Calculated properties

Ga2SiO5 (Pnma) by DFT (r2SCAN) -> largest Si–ligand distance in the first coordination shell 1.647 Å
NiMnSrGe₂ (C2) by PBEsol+DMFT -> maximum dynamically screened moment of a d shell in the paramagnetic state 3.462 μ_B, max. d-shell μ_inst 3.626 μ_B
Au₄Y₄SiGe₃ (Cm), (010) plane strained biaxially by -2.4% by optB88-vdW -> calculated energy band gap 0.00 eV
PbHfSr₂O₆ (R3) by DFT (r2SCAN) (remark: doubtful) -> mean atomic volume 14.2 Å³ per atom
HfSiO4 (I41/amd), -1.5% uniaxial strain along [110] by DFT (r2SCAN) -> mean atomic volume 10.6 Å³ per atom; vs expt.: unstrained HfSiO4 (I41/amd): volume = 10.73 Å³/atom (diffraction)
Al₈Cu₂W (C2/m), using the WMo₂Al₈ cell parameters by optPBE-vdW -> electronic DOS in a window of about ±0.4 eV centered on the Fermi energy 0.411 states/eV per atom
Sn₂TiS₃Se₃ (R3) by vdW-DF2 (remark: doubtful: it includes the strain energy of another functional's geometry) -> enthalpy of formation -0.54 eV per atom
211 MAX phase AlNb₂C by DFT (PBEsol) -> electronic DOS in a window of about ±0.2 eV centered on the Fermi energy 0.396 states/eV per atom, GH 121.6 GPa, Young's modulus (Voigt–Reuss–Hill average) 298.6 GPa, C11 328.1 GPa, C12 98.04 GPa, C13 121.8 GPa; vs expt.: shear modulus = 117 GPa, Young's modulus = 286 GPa
Ta₂HfSi₂C₅ (R3m) by DFT (r2SCAN) -> mass per unit volume 8.391 g/cm^3, mean nearest-neighbour distance 1.974 Å, lattice parameter along the a axis 3.288 Å, unit cell dimension c 41.63 Å, average of the 4 shortest interatomic distances from the Ta site 2.078 Å
RuTa₇ (Im3̄m) by DFT (r2SCAN) -> mass per unit volume 16.37 g/cm^3, mean nearest-neighbour distance 2.825 Å, lattice parameter along the a axis 6.523 Å, average of the 8 shortest interatomic distances from the Ru site 2.825 Å
Sn₂V (Fddd) by DFT (r2SCAN) -> enthalpy of formation -0.02 eV per atom
NiTa₃ (Pm3̄n) by PET-OMat-S (machine-learned potential) -> wavenumber of the lowest-lying optical phonon at the Brillouin zone centre (negative if imaginary) 82.54 cm^-1